With BEEF-vdW, we obtain for NbTaMg4O9 in P3c1 a calculated bandgap energy of 3.93 eV. Calculations on Ni3Pd3GeSi5 in P4mm (-2.4% uniaxial strain along [110]) with hybrid DFT (HSE06) yield a calculated bandgap energy of 0.00 eV. With DD-RSH-CAM, we obtain for Al8C2S7O in Cm (+1.5% biaxial strain in the (010) plane) a calculated bandgap energy of 3.48 eV. Calculations on Fr3CuAg2Bi2 in P-1 (P-1 order with 67% unlike pairs) with HSE12 yield a calculated bandgap energy of 1.63 eV. Calculations on PdPt2CoGe4 in Pm with DFT (PBEsol) yield a calculated bandgap energy of 0.00 eV. Calculations on GaHf4Se8 in F-43m with HSE12 yield a calculated bandgap energy of 0.00 eV. With M06-2X, we obtain for ordered Hf2Zr0.5Ti0.5N2O3 in Cm (at 6 GPa) a calculated bandgap energy of 6.44 eV. With HISS, we obtain for L10 MnPt (+1.5% uniaxial strain along [100]) a calculated bandgap energy of 0.00 eV. In experiments on unstrained MnPt (P4/mmm), the band gap is 0 eV (metallic, no gap). With hybrid DFT (HSE06), we obtain for Sn4CuAu2 in R-3m a calculated bandgap energy of 0.00 eV. Calculations on TlAgRb2F6 in C2/m (+2% uniaxial strain along [100], other dimensions held) with DFT (PBEsol) yield a calculated bandgap energy of 0.44 eV. With hybrid DFT (HSE06), we obtain for ordered Cd0.5Hg0.5Se in R3m a calculated bandgap energy of 0.51 eV. With r2SCAN+rVV10, we obtain for In4NAs3 in P3m1 (+2% uniaxial strain along [0001]) a calculated bandgap energy of 0.00 eV. With hybrid DFT (HSE06), we obtain for CsS3Cl in R3m a calculated bandgap energy of 2.95 eV. Calculations on HgPbS2 in P3m1 (at 2 GPa) with HSE06@PBE yield a calculated bandgap energy of 1.43 eV. Calculations on Lu2O in P-3m1 with SCAN+rVV10 yield a calculated bandgap energy of 0.00 eV. With HSE06+D3(BJ), we obtain for Hf3SSe5 in P31m a calculated bandgap energy of 1.27 eV. With hybrid DFT (HSE06), we obtain for Cr4BC in I422 a calculated bandgap energy of 0.00 eV. Calculations on LaZrN2 in R-3m (+2.25% biaxial strain in the (0001) plane) with hybrid DFT (HSE06) yield a calculated bandgap energy of 0.00 eV. Calculations on PbHg2Zn2Se5 in R3m with r2SCAN+rVV10 yield a calculated bandgap energy of 0.22 eV. Calculations on Ge5STe4 in C2/m with DFT (r2SCAN) yield a calculated bandgap energy of 0.20 eV. With HSEsol, we obtain for PtSnO4 in Cmmm (-0.75% biaxial strain in the (100) plane) a calculated bandgap energy of 1.60 eV. With rev-vdW-DF2, we obtain for ordered In0.25Al0.75S in P63mc a calculated bandgap energy of 1.33 eV. With hybrid DFT (HSE06), we obtain for Al3Ga4N3As4 in Imm2 (+1% biaxial strain in the (010) plane) a calculated bandgap energy of 0.53 eV. Calculations on Au5Cu3 in I4mm (at 2 GPa) with hybrid DFT (HSE06) yield a calculated bandgap energy of 0.00 eV.